According to r²SCAN+D3(BJ), Sb6Se2Te7 (C2/m) has an electron band mass of 0.13 m₀.
At the HSE06@PBE level, a zinc blende ZnS(110) slab (No. 216) (d_slab = 7.6 Å) shows an EA of 3.26 eV. Experimentally, it has an electron affinity of 3.8 eV ((110) face, photoemission ionisation energy minus band gap).
At the DFT-PBEsol level, an ordered Mg0.8Zn0.2O(110) slab (No. 139) (d_slab = 6.3 Å) shows a surface formation energy of 0.96 J m-2.
At the DFT-PBEsol level, the (100) facet of scandium indium oxide (ScInO3) (No. 12) (d_slab = 5.8 Å) shows an ionization energy of 6.58 eV.
At the DFT-r2SCAN level, a 2D sheet of tin hafnium oxide (SnHfO3) shows an ionization energy of 5.82 eV.
According to rev-vdW-DF2, ordered Sn0.75Ge0.25O (No. 107) has an a-axis length of 5.350 angstrom, a c-axis length of 9.531 angstrom, a ρ of 5.999 g/cc, an average nearest-neighbor distance of 2.150 angstrom and a mean interlayer d-spacing of 4.766 angstrom.
At the DFT-r2SCAN level, a neutral Al vacancy (V(Al)) in zinc blende AlAs (32-atom supercell) (remark: doubtful: the moment doesn't fit the electron count, so bands are partly filled on this k-mesh) shows a total magnetization of the cell of 1.805 Bohr magnetons and a highest spin magnetic moment among all atomic sites of 0.197 Bohr magnetons.
At the PW91 level, a WC-type ZrS(11-20) slab (No. 187) (d_slab = 8.6 Å) shows a calculated band-gap energy of 0.00 eV. In the lab, bulk ZrS (NaCl type, Fm-3m) shows a band gap of 0 eV (a metal, no gap).